Computed values

formula  symmetry  case  experimental value  theory  remark  result
MoC-gated HfO2/SiO2 (2.5 nm/0.7 nm) dielectric stack with 2 Sc on cap-plane sites  -  -  -  DFT (PBE)  -  work of separation 4.53 J/m2
LiNiN  P-6m2  -  -  r²SCAN+rVV10  -  volume 12.4 Å³ per atom
Na3LiMo2O8  C2/c  -  -  DFT (r2SCAN)  -  self-trapping energy of the electron polaron 0.96 eV; electron polaron level depth (E_CBM − ε_pol) 2.17 eV; Mo-site electron polaron level below the conduction band edge 2.17 eV
cubic Mg3PCl3  Pm-3m  -  -  r²SCAN+rVV10  -  static permittivity εs in the screened Coulomb potential of a point charge 13.3
chalcopyrite CdGeAs2  I-42d  -  formation enthalpy -64.8 kJ/mol  HSE06+D3  -  heat of formation -0.09 eV atom⁻¹
MgNi2  P63/mmc  -  -  DFT (r2SCAN)  -  mass density 6.11 g/cm3; E_hull (compound itself excluded from the hull) -63 meV/atom; cohesive energy Ec 3.84 eV atom⁻¹; N(EF) 1.05 per eV per atom
Si in Al30Ga16B2N48 at −1.5% strain  -  -  -  Ours   (r²SCAN, Freysoldt)  -  depth of the (+/−) level -0.403 eV; vertical ionization energy of the defect 0.674 eV
Ga24In12N36 (4 nm thick) with Li-O defects  -  -  -  drift-diffusion with HSE06 capture coefficients and radiative matrix elements  -  log₁₀ η_int at 10 A/cm² 1.78 %
orthorhombic NiBaGe (001) surface  Pnma  -  -  RPBE  -  RPBE ΔE_ads(*H) -0.13 eV
Sr2GdAlO5  Fmmm  -  -  DFT (r2SCAN)  -  mass density 5.97 g/cm3; E_hull (compound itself excluded from the hull) 27 meV/atom; cohesive energy Ec 6.13 eV atom⁻¹
sample of GaSb with 10^19.65 Zn and 10^17.85 Te dopant atoms per cubic centimeter that was grown at 525 °C (anion share 1, hydrogen pressure 10^−1 bar) before annealing at 400 °C  -  -  -  HSE (33% exact exchange) defect energies in mass action  -  common logarithm of the number of holes per cubic centimeter 19.64; log₁₀ of the charge carried by compensating defects in e per cm³ 17.44; log₁₀ solid solubility (cm⁻³) 20.49; dopant supersaturation -0.144 eV
rhombohedral LaBN2  R-3m  -  -  r²SCAN+rVV10  -  heat of formation -1.50 eV atom⁻¹
Si-terminated (111) surface of zinc-blende SiC with coverages θ_H = 2/3 and θ_NH2 = 1/3  -  -  -  Ours   (LDA)  -  energy change upon grafting -0.158 eV per site; IE 4.93 eV; electron affinity (EA) 3.62 eV
Al2O3: α-Al2O3 with 1 C, 2 O and 2 H added, and 1 Al removed, in charge state −1, structure 065e8f  -  -  -  Ours   (PBEsol)  -  energy difference ΔE with respect to the starting configuration -2.77 eV
monoclinic ordered Ba0.5Sr0.5SiO3  P21  -  -  DFT (r2SCAN)  -  volume 15.2 Å³ per atom
Si: silicon with 2 B and 1 F added, and 1 Si removed, in charge state −1, structure 69005c  -  -  -  Ours   (PBEsol)  -  energy difference ΔE with respect to the starting configuration -1.47 eV
monoclinic Rb2SiS3  C2/m  S-site P  -  r²SCAN+rVV10, against HSE06's band edges  -  donor energy level below the bottom of the conduction band 2.84 eV; dopant acceptor level above the valence band maximum 1.80 eV; deepest defect level measured from the nearest band edge 1.80 eV
rhombohedral ordered Sc0.5Al0.5N  R-3m  -  -  DFT (r2SCAN)  -  volume 9.8 Å³ per atom
tetragonal zinc(II) fluoride (ZnF2)  I-42d  -  ZnF2 (P42/mnm): volume 11.56 Å³/atom (diffraction)  DFT (r2SCAN)  -  volume 23.4 Å³ per atom
Sr3La5In8  Pm-3m  -  -  r²SCAN+rVV10  -  heat of formation -0.59 eV atom⁻¹
monoclinic tricalcium divanadate (Ca3V2O8)  C2/c  -  -  DFT (r2SCAN)  -  volume 12.9 Å³ per atom
monoclinic BaTlOBr  P21/m  -  -  r²SCAN+rVV10  -  calculated minimum direct band gap 2.80 eV
tetragonal Fe2PrBaSi6  P4mm  -  -  DFT (r2SCAN)  -  volume 17.8 Å³ per atom
tetragonal MoTh2 (211) surface  I4/mcm  -  -  r²SCAN+rVV10  -  surface energy per unit area 1.32 J/m2
CdTe:Li ([Li] = 10^18.3 cm⁻³, growth temperature 1000 °C, anion share 0.3)  -  -  -  Ours   (r²SCAN)  -  common logarithm of the number of holes per cubic centimeter 18.18; log₁₀ of the charge carried by compensating defects in e per cm³ 16.95; log₁₀ solid solubility (cm⁻³) 21.39; dopant supersaturation -0.753 eV
tetragonal InCu2Yb2  P4/mbm  -  -  DFT (r2SCAN)  -  net magnetic moment μ 0.00 μB/atom
tetragonal Al2Ir2La (103) surface  P4/nmm  -  -  DFT (PBE)  -  surface energy per unit area 1.42 J/m2
orthorhombic PtK2S2  Immm  -  -  hybrid DFT (HSE06)  -  calculated minimum direct band gap 3.05 eV
tetragonal Rh2LaSi2 (001) surface  I4/mmm  another cut of the same face  -  DFT (r2SCAN)  -  surface energy per unit area 1.43 J/m2
In2PAs on −1.35%-strained Al3GaSb4 (cation first)  -  -  -  VASP (PBE)  positive if it keeps its carrier in the second material  ΔEv 0.430 eV; offset between the conduction band minima -0.712 eV
NdNiSb  P63/mmc  (10-12) surface  -  PET-MAD, on a structure that it relaxed and DFT didn't  -  adsorption energy of atomic hydrogen with the structure optimized and evaluated by a machine-learning potential -0.93 eV; adsorption energy of atomic carbon with the structure optimized and evaluated by a machine-learning potential 1.95 eV; CH3 adsorption energy from relaxation with a machine-learned potential -0.24 eV
C-doped GaAs (10^15.5 cm⁻³) grown at 550 °C with an anion share of 0.42  -  -  -  HSE (33% exact exchange) defect energies with PBEsol corrections in mass action  an upper limit  log₁₀ of the charge carried by compensating defects in e per cm³ 12